DFT results

The (10-14) surface of Ca2NBr (R-3m) was studied in r²SCAN+rVV10, where its surface formation energy equals 0.63 J/m².
Ga4NbO8 (C2/m) was studied in HSE06, where its calculated lowest direct bandgap equals 1.79 eV.
The (221) surface plane of A15 IrMo3 was studied in r²SCAN, where its WF equals 4.33 eV.
CaO was studied in HSE06, where its calculated lowest direct bandgap equals 5.73 eV. Experiment gives CaO (Fm-3m) a smallest direct gap of 6.88 eV (NaCl structure, 2 K, at X).
Within r²SCAN+U, Fe4O9Ti2 (P1, triclinic) is found to have a bulk modulus B0 of 191 GPa.
Within r²SCAN, CaMn3Ti4O12 (Im-3) is found to have a formation energy from the elements of -2.94 eV atom⁻¹.
Bi2O2S (Pnnm, orthorhombic) was studied in r²SCAN+rVV10, where its bulk modulus B0 equals 67 GPa.
O3SZn4 (I-42m, tetragonal) was studied in r²SCAN, where its calculated Eg equals 1.31 eV.
Within r²SCAN, O9Sb2Sr3Zn (P-3m1, trigonal) is found to have a V/N of 12.8 Å^3/atom.
Within r²SCAN, monoclinic Y2O3 (C2/m) is found to have a formation energy from the elements of -3.84 eV atom⁻¹. When Y2O3 (Ia-3) is measured, the formation enthalpy is -1906.7 kJ/mol, or -3.9523 eV/atom.
AuInTi6 (Pm-3, cubic) was studied in PBEsol, where its calculated density equals 7.48 g cm⁻³, its energy relative to the most stable decomposition products equals 0 meV atom⁻¹ and its DOS(EF) equals 1.07 per eV per atom.
Within HSE06 fit to orders, Monte Carlo, LaMgO6RuSr (Pc, monoclinic) (transition: Néel) is found to have a Néel point from a fit to magnetic orders with the HSE06 hybrid functional of 20 K.
Within r²SCAN with spin-orbit coupling, Ag2BeSiTe4 (I-4, tetragonal) is found to have a spin-orbit split-off energy ΔSO (r2SCAN) of 0.678 eV, a spin splitting at the top of the valence band with the r2SCAN meta-GGA of 36 meV, a r2SCAN k-linear spin-splitting coefficient at the VBM of 0.61 eV Å, a Rashba-like share of the spin pattern at the top of the valence band (r2SCAN meta-GGA) of 0.00 % and a r²SCAN VB-edge uniaxial spin fraction of 50 %.
Within HSE06, H3O4P (R3, rhombohedral) is found to have a calculated Eg of 8.05 eV.
Sc2SiTe (R-3m) was studied in r²SCAN, where its formation energy from the elements equals -1.07 eV atom⁻¹.
Within r²SCAN, Cu3Ga3Se8Si (P-4, tetragonal) is found to have a modulus of rigidity of 30 GPa and a Young's modulus E of 78 GPa.
Within r²SCAN, the (110) surface plane of BGeNi4 (P21/m, monoclinic) (nonmagnetic calculation) is found to have a surface formation energy of 1.82 J/m².
In2O9Sc4 (P-3c1, trigonal) was studied in r²SCAN, where its formation energy from the elements equals -3.14 eV atom⁻¹.
CoO6Pt3 (Cmmm, orthorhombic) was studied in HSE06 (remark: the magnetic order is undecided), where its net magnetic moment μ equals 0.00 μB/atom.
Al7BN8 (Cm, monoclinic) was studied in r²SCAN, where its bulk modulus B0 equals 221 GPa.
Within r²SCAN+rVV10, monoclinic AgS2Sb (C2/c, monoclinic) is found to have a V/N of 23.2 Å^3/atom. In the lab, it shows a volume of 23.17 Å³/atom (diffraction).
Ag3BiO4 (P63/mmc, hexagonal) was studied in r²SCAN, where its formation energy from the elements equals -0.37 eV atom⁻¹.
Within r²SCAN, the (100) surface plane of spinel In2O4Zn is found to have a VBM depth below vacuum of 6.00 eV.
Within r²SCAN+rVV10, KZnAs (P63/mmc) is found to have a modulus of rigidity of 28 GPa and a Young's modulus E of 67 GPa.